We ran TASK on a sheet of PbO [P63mc] (1 layer) and found that its valence band maximum below the vacuum level is 4.59 eV.

We ran HSE06 on neutral V_Ir (next to 6 La and 1 Ni) in La6Ir2PtNi [R3, No. 146] (30 atoms per supercell) and found that its D(E) averaged from about 0.4 eV below to about 0.4 eV above E_F is 0.717 states/eV per atom.

We ran HSE06 on a (001) film of ZrTaSi (roughly 7 angstroms thick, using the ordered phase's crystallographic axes, outermost zirconium atoms replaced by niobium) and found that its D(E) averaged from about 0.2 eV below to about 0.2 eV above E_F is 0.298 states/eV per atom.

When Cd_Hg in MgHgZnTe3 [Cm, No. 8] (substitution level 1/6) is calculated with r²SCAN, the a is 14.95 angstrom, the cell length b is 4.502 angstrom, the unit-cell edge length c is 6.400 angstrom, the mean dopant-site bond length (CN = 4) is 2.832 angstrom and the volume change per atom is -0.011 %.

We ran HSE06+D3 on a sheet of Hf2ZrS4Se2 [Cm, No. 8] (layer count 2) (remark: doubtful) and found that its valence band maximum below the vacuum level is 6.47 eV.

We ran HSE06 on a neutral Sn interstitial in Au2CuSn3 [P312] (36-atom cell) and found that its D(E) averaged from about 0.4 eV below to about 0.4 eV above E_F is 0.301 states/eV per atom.

Measurements on IrSi (Pnma) find a volume of 13.99 Å³/atom (diffraction). We ran optPBE-vdW on iridium monosilicide [P2_1/c, No. 14] and found that its average volume per atom is 14.3 Å³/atom.

When a sheet of SnGeTe3 [P-31m] (3 layers) is calculated with HISS, the E_vac − E_F is 5.15 eV.

When Zr3MnAl3Si2 [P-62m, No. 189] is calculated with PBEsol, the elastic tensor component C33 is 242.5 GPa, the elastic tensor component C44 is 121.7 GPa, the isotropic Poisson ratio (VRH) is 0.235, the v_L (polycrystal) is 6.992 km/s, the isotropic aggregate V_S is 4.117 km/s and the elastic Debye temperature θ_D is 535.4 K.

When the Zr2ZnN (11-20) surface [R-3m, No. 166] (thickness t = 9.8 Å) is calculated with r2SCAN+SOC, the E_vac − E_F is 3.23 eV.

When MgW4Ir5 [P4/mmm] is calculated with PBEsol, the average volume per atom is 14.8 Å³/atom.

We ran r2SCAN+rVV10 on La6Sn2Te3S [P-1, No. 2] and found that its D(E) averaged from about 0.4 eV below to about 0.4 eV above E_F is 0.408 states/eV per atom.

We ran r2SCAN-L on Zr5Ga2Sb [Fmmm, No. 69] and found that its D(E) averaged from about 0.4 eV below to about 0.4 eV above E_F is 1.129 states/eV per atom.

Experimentally, undoped YVO4 (I41/amd) has a band gap of 3.7 eV (host lattice of activated phosphor). We ran HSE06 on C_O in wakefieldite (yttrium orthovanadate) (substitution level 1/24) and found that its computed largest energy gap near the Fermi level is 2.684 eV, its computed E_LUMO − E_HOMO is 2.684 eV, its net spin magnetic moment per cell is 2 μ_B and its maximum spin magnetic moment on a single atom is 0.912 μ_B.

We ran r2SCAN+SOC on In_Ga in Zr3Ru4Ga [R-3m, No. 166] (substitution level 1/4) and found that its ΔE_sub is 0.45 eV.

We ran PBEsol on the Ti5Cr (100) surface [Cmmm, No. 65] (thickness t = 4.5 Å) and found that its D(E) averaged from about 0.2 eV below to about 0.2 eV above E_F is 1.650 states/eV per atom.

We ran LDA on PtPdNi2Si2 [P4mm] and found that its average volume per atom is 12.2 Å³/atom.

When neutral V_Ba (next to 1 I and 10 P) in Ba2P7I [P2_1/m, No. 11] (40 atoms per supercell) is calculated with HSE06 (remark: doubtful: the moment doesn't fit the electron count, so bands are partly filled on this k-mesh), the computed largest energy gap near the Fermi level is 1.440 eV, the computed E_LUMO − E_HOMO is 0.000 eV, the net spin magnetic moment per cell is 1 μ_B and the maximum spin magnetic moment on a single atom is 0.250 μ_B.

We ran r2SCAN+SOC on the CaRhSn2 (001) surface [Cmcm, No. 63] (thickness t = 11.2 Å) and found that its E_vac − E_F is 4.12 eV.

We ran RS-DDH on neutral V_Ba (site 2 of 2) in Ba2SrPbSe4 [P2/m, No. 10] (32 atoms per supercell) (remark: doubtful: a hybrid seldom loses a moment, so this one has probably kept a false state from its start) and found that its computed largest energy gap near the Fermi level is 2.710 eV, its computed E_LUMO − E_HOMO is 0.000 eV, its net spin magnetic moment per cell is 0.000 μ_B and its maximum spin magnetic moment on a single atom is 0.031 μ_B.

We ran HSE06 on Ta4Pt4SiGe3 [Pm, No. 6] and found that its D(E) averaged from about 0.4 eV below to about 0.4 eV above E_F is 0.354 states/eV per atom and its ΔH_mix relative to TaPtSi (Pnma) and TaPtGe (Pnma) is -6.506 meV/atom.

When Ti2CrRh [P4/mmm, No. 123] is calculated with LDA, the elastic Debye temperature θ_D is 454.6 K.

We ran DSH on Cu_Ge in germanium difluoride [P2_12_12_1, No. 19] (substitution level 1/8) and found that its computed E_LUMO − E_HOMO is 6.579 eV, its net spin magnetic moment per cell is 1 μ_B and its maximum spin magnetic moment on a single atom is 0.913 μ_B.

When the BaPdIn (10-10) surface [P-62m, No. 189] (thickness t = 6.7 Å) is calculated with r²SCAN, the nearest-neighbor distance averaged over all atoms is 2.961 angstrom, the separation of the film's two opposite outermost atomic planes is 5.665 angstrom and the closest atom–atom distance is 2.778 angstrom.

When the BaMgS2 (100) surface [Pnma, No. 62] (thickness t = 14.3 Å) is calculated with PBEsol+D3(BJ), the electron affinity is 3.87 eV.

When magnesium cyanamide [P6_3/mmc, No. 194] is calculated with HSE06, the average volume per atom is 10.9 Å³/atom.

We ran mBEEF on the Cu8Ge (100) surface [I4/mmm, No. 139] (thickness t = 7.6 Å) and found that its E_vac − E_F is 4.50 eV.

When the (11-20) surface of RuAgCu2 [P3m1] (4.0 Å film) is calculated with PBEsol, the specific surface energy is 1.84 J m⁻².

When the ZrCoNiSn (110) surface [F-43m, No. 216] (thickness t = 11.0 Å) is calculated with TM (remark: doubtful: it includes the strain energy of another functional's geometry), the specific surface energy is 1.84 J m⁻².

We ran r2SCAN+D3(BJ) on BaSrRhO3 [C2/m, No. 12] and found that its E_f is -2.28 eV atom⁻¹.

We ran LDA on the (110) surface of ZrIrCuAl [F-43m] (4.4 Å film) and found that its computed electronic band gap is 0.00 eV.

Measurements on undoped BN (zincblende, F-43m) find a band gap of 6.4 eV (300 K). We ran mBJ on neutral F_i in boron nitride [F-43m, No. 216] (54 atoms per supercell) (remark: doubtful) and found that its computed largest energy gap near the Fermi level is 2.628 eV.